DFT results

1. Co2 Cu3 Ni1 Ru1 in Amm2, #38: GGA-PBEsol net magnetic moment μ 0.21 Bohr magnetons per atom
2. K4Ru2OCl10 in I4/mmm: HSE06 cell parameter a 7.263 Å, lattice parameter c 17.21 Å; vs expt.: a = 7.122, c = 17.185 Å (296 K, X-ray diffraction)